orthorhombic Al2 Au3 Ba1 in Cmcm was studied in r²SCAN, where its volume equals 21.7 Å³/atom.
rhombohedral Co3 Cu1 Ni2 S8 in R3m was studied in r²SCAN, where its volume equals 14.8 Å³/atom.
monoclinic Hg1 Ir1 O8 P2 in C2/m was studied in r²SCAN, where its volume equals 13.0 Å³/atom.
Within r²SCAN, Zr8NiCu3 in P4/mmm is found to have a volume of 19.1 Å³/atom.
monoclinic C6H8FeN8O2S2 in C2/c was studied in r2SCAN+rVV10, where its volume equals 11.1 Å³/atom. As measured, it has a volume of 11.49 Å³/atom (120 K, diffraction).
Eu2Ge2Se5 in P21/c was studied in r2SCAN+rVV10, where its volume equals 25.6 Å³/atom. In the lab, it shows a volume of 26.07 Å³/atom (diffraction).
Within r²SCAN, trigonal C1 Mo2 Pt1 in P-3m1 is found to have a volume of 12.9 Å³/atom.
orthorhombic Ag4 La2 Mg3 in Cmce was studied in r²SCAN, where its volume equals 23.4 Å³/atom.
Within r2SCAN+U, NiRhO4 in P2/m is found to have a volume of 9.8 Å³/atom.
rhombohedral Ce3 Na1 Rb3 Se8 in R-3m was studied in r2SCAN+rVV10, where its volume equals 32.8 Å³/atom.
Ti2Au in I4/mmm was studied in r²SCAN, where its volume equals 17.0 Å³/atom.
trigonal Cl6 Cr1 Hg1 Na1 in P-31c was studied in r2SCAN+U+rVV10, where its volume equals 23.8 Å³/atom.